Simulation summary

Ga₂InSb₃ (P3m1) by PBEsol -> volume per atom 30.6 Å³/atom
Pt₂Ge (P6₃/mmc) by SCAN -> D(E) averaged from about 0.2 eV below to about 0.2 eV above EF 0.481 states/eV per atom
Zn₂CdMgSe₄ (Pm) by MACE-MPA-0+D3(BJ) (machine-learned potential) -> enthalpy of formation -0.79 eV per atom
CdAu₂SiSe₄ (I4̄) by MACE-MPA-0 (machine-learned potential) -> frequency of the lowest Γ-point optical mode (negative values denote imaginary frequencies) -25.34 cm-1
K₄HBr₃ (P4/mmm) by PBE+D3(BJ) (remark: doubtful: it includes the strain energy of another functional's geometry) -> enthalpy of formation -1.51 eV per atom
MnFeCo3Ni3 (P-4m2) by PBEsol -> net magnetic moment μ 1.46 μB/atom
PbSnGeSi (Pmm2), ε_biax = +3% in the (001) plane by PBEsol -> D(E) averaged from about 0.4 eV below to about 0.4 eV above EF 0.120 states/eV per atom, E(ε) − E(0) 11.74 meV/atom, mean in-plane normal stress in the tension-positive convention 2.072 GPa
SnTiSr₂O₆ (P4/mmm) by HSE06 -> computed band gap 3.36 eV
ilmenite-type manganese metastannate (R3̄) by PBE+U -> volume per atom 12.6 Å³/atom [expt.: volume 12.02 Å³/atom (diffraction)]
Ge₁₁Sn (P3m1) by SevenNet-0 (machine-learned potential) -> elastic stiffness constant C44 9.39 GPa
monoclinic Cr₃Se₄, ε_[010] = -1%, uniaxial by PBE -> volume per atom 19.9 Å³/atom
titanium oxydifluoride (TiOF₂) (P4/mmm) by PBE (remark: doubtful) -> mh* (harmonic average over directions) 0.880 m₀